formula & space group & case & method & remark & result & measured \\
\hline
RbAlHf$_2$S$_4$O$_2$ & Cmmm & - & GGA-PBE & - & theoretical VBM–CBM gap 0.58 eV & - \\
FeAl2O4 & Fd-3m & - & GGA-PBEsol & - & lattice parameter along the a axis 8.124 Å & a = 8.15 Å (hercynite, spinel, 298 K, X-ray diffraction) \\
Ti$_3$Si$_3$N$_8$ & P$\bar{6}$ & gallium-for-silicon substitution, 1 in every 9 substituted & GGA-PBE & - & lattice parameter along the a axis 8.134 Å; lattice parameter c 3.072 Å; doped-site bond distance d$_{avg}$, averaged over the 4 nearest neighbours 1.939 Å; volumetric strain based on volume per atom 1.601 % & - \\
ordered In$_{0.25}$Ga$_{0.75}$Sb$_{0.75}$As$_{0.25}$ & Amm2 & neutral copper interstitial, 32-atom host supercell & r²SCAN & - & max. displacement of host atoms 0.173 Å & - \\
CaNiPI & R3m & - & LDA & - & magnetization M 0.00 Bohr magnetons per atom & - \\
MoRe$_3$S$_4$Te$_4$ & R3m & aluminum-for-molybdenum substitution, 1 in every 4 substituted & r²SCAN & - & N(E) within ~0.4 eV of E$_F$ 0.318 states/eV per atom & - \\
Hf4CN3 & Pm-3m & neutral C vacancy, 32-atom cell & vdW-DF & - & N(E) within ~0.4 eV of E$_F$ 0.317 states/eV per atom & - \\
ordered CuI$_{0.25}$Cl$_{0.75}$ & R3m & tellurium-for-iodine substitution, at a (111) biaxial strain of -1% (ordered structure's axes), site fraction 1/4 & GGA-PBEsol & - & theoretical largest spacing between adjacent energy levels near the Fermi level 0.560 eV; theoretical occupied-unoccupied gap 0.000 eV & - \\
Sb2SSeTe & R3m & two-dimensional structure, layer count 1 & PBE+D3(BJ) & - & heat of formation -0.16 eV/atom & - \\
Cs$_2$H$_6$SnO$_6$ & R$\bar{3}$ & - & GGA-PBE & - & mass density 3.957 g cm⁻³; ⟨d$_{NN}$⟩ 1.326 Å; lattice parameter along the a axis 7.431 Å; mean Cs–neighbor distance (6 nearest neighbors) 3.010 Å & - \\
Sn$_2$GeSeTe$_2$ & P3m1 & - & GGA-PBEsol & - & min. optical phonon freq. at Γ (imag. as negative) 51.37 1/cm & - \\
rock-salt NaF & Fm-3m & Cl substituting for F, 1 in 16 & GGA-PBEsol & - & lattice parameter along the a axis 4.708 Å; doped-site bond distance d$_{avg}$, averaged over the 6 nearest neighbours 2.529 Å; volumetric strain based on volume per atom 5.275 % & - \\
ordered Si$_{0.5}$Ge$_{0.375}$Sn$_{0.125}$ & P3m1 & - & GGA-PBEsol & - & lattice parameter along the a axis 3.993 Å; lattice parameter c 13.18 Å & - \\
TiTaGe$_2$Si$_2$(110) slab & F222 & d$_{slab}$ = 4.2 Å & LDA & - & E$_{surf}$ 1.63 J/m^2 & - \\
Mg5ZnO6 & P-4m2 & - & rigid-ion Morse (force field) & - & average volume per atom 14.9 Å3/atom & - \\
CoRh(110) slab & P4/mmm & d$_{slab}$ = 5.6 Å & LDA & - & electron work function 4.94 eV & - \\
ordered Mg$_{0.75}$Zn$_{0.25}$O & Pm & neutral antisite zinc on the magnesium sublattice (site 2 of 3), supercell size: 32 atoms, reference: pure elements & r²SCAN & doubtful: it includes the strain energy of another functional's geometry & formation enthalpy 2.51 eV & - \\
In$_2$GaPAs$_2$ & P3m1 & neutral antisite gallium on the indium sublattice (next to 4 As), 24-atom host supercell & LDA & - & theoretical occupied-unoccupied gap 0.000 eV & - \\
ScIn2GaO6 & R3 & Cd substituting for Ga, 1 in 4 & PET-OMat-S (machine-learned potential) & - & substitution energy 2.85 eV & - \\
Zr$_3$NbC$_4$(11$\bar{2}$0) slab & R$\bar{3}$m & d$_{slab}$ = 4.9 Å & LDA & - & electron work function 3.56 eV & - \\
Ti$_2$CTe$_2$ & I4/mmm & free-standing 2D crystal, 2L & rVV10 & - & energy of cleavage 0.47 J/m^2 & - \\
alpha-germanium monoselenide & - & free-standing 2D crystal, 4L & optB88-vdW & - & VBM depth below vacuum 4.76 eV & GeSe (orthorhombic (GeS-type, Pnma)): ionisation energy 5.47 eV (photoemission) \\
Ta$_3$WMo$_2$(010) slab & Amm2 & d$_{slab}$ = 8.0 Å & r²SCAN & - & ⟨d$_{NN}$⟩ 2.594 Å; separation of the film's two opposite outermost atomic planes 6.275 Å; shortest nearest-neighbor distance 2.442 Å & - \\
TaMoSe$_4$ & P$\bar{6}$m2 & phosphorus-for-selenium substitution (next to 3 Ta), 1 in every 16 substituted & PBE+D3(BJ) & - & substitution energy 1.35 eV & - \\
Na2TaNbO6 & R3 & - & GGA-PBEsol & - & Voigt–Reuss–Hill shear modulus 68.57 GPa; E$_{VRH}$ 174.6 GPa; frequency of the highest optical mode at Γ in the computed cell 922.4 1/cm; Hill-averaged Poisson ratio 0.273; longitudinal sound velocity v$_l$ (polycrystalline) 6.148 km s⁻¹; isotropic aggregate V$_S$ 3.436 km s⁻¹ & - \\
SrCu$_2$S$_2$ & I4/mmm & - & LDA & - & average volume per atom 16.7 Å3/atom & - \\
Ga$_2$NAs(11$\bar{2}$0) slab & P3m1 & d$_{slab}$ = 7.3 Å & RPBE & doubtful: it includes the strain energy of another functional's geometry & E$_{surf}$ -0.05 J/m^2 & - \\
YSc$_2$InN$_4$ & I$\bar{4}$m2 & - & GGA-PBE & - & theoretical VBM–CBM gap 0.74 eV & - \\
RuRh & R-3m & (11-20) surface, 6.7 Å film & GGA-PBE & - & N(E) within ~0.2 eV of E$_F$ 1.597 states/eV per atom & - \\
Ga4Sb3P & P-43m & - & GGA-PBE & - & N(E) within ~0.4 eV of E$_F$ 0.041 states/eV per atom & - \\
SnBiSbTe$_4$ & R3m & free-standing 2D crystal, 2L & LDA & - & energy of cleavage 0.33 J/m^2 & - \\
Ba$_2$SrTi$_3$O$_9$ & P4mm & neutral oxygen vacancy (site 2 of 6), 30-atom host supercell & GGA-PBE & doubtful: the moment doesn't fit the electron count, so bands are partly filled on this k-mesh & net spin magnetic moment per cell 1.579 μB; maximum site-projected spin moment 0.221 μB & - \\